GW (G0W0@PBEsol) predicts that AlB2N3 (Imm2) (+2.25% shear strain between [010] and [001]) has a calculated smallest direct gap of 4.820 eV. PBEsol predicts that orthorhombic-I HfO2 (+0.8% biaxial strain parallel to (100)) has a calculated smallest direct gap of 3.915 eV. Experimentally, unstrained HfO2 (monoclinic, P21/c) has a smallest direct gap of 5.61 eV (powder, 300 K, diffuse reflectance). mBJ gives LuO4Ta (P-4m2, no. 115) a calculated smallest direct gap of 4.198 eV. GW (G0W0@PBE) gives 2H-S2Sn (P-3m1, no. 164) (+1.5% shear deformation between [11-20] and [0001]) a calculated smallest direct gap of 2.495 eV. In the lab, unstrained S2Sn (CdI2 type (C6), P-3m1) shows a smallest direct gap of 2.88 eV (direct transition, optical absorption). LDA predicts that InB5N6 (P-62m) has a calculated smallest direct gap of 3.168 eV. B3PW91 gives Cu2GaInO4 (P-3m1, no. 164) a calculated smallest direct gap of 2.997 eV. r2SCAN gives YLuO3 (P3m1) (+1.6% uniaxial strain along [0001]) a calculated smallest direct gap of 4.832 eV. PBE gives zinc-blende Si0.5Ge0.5 a calculated smallest direct gap of 1.679 eV.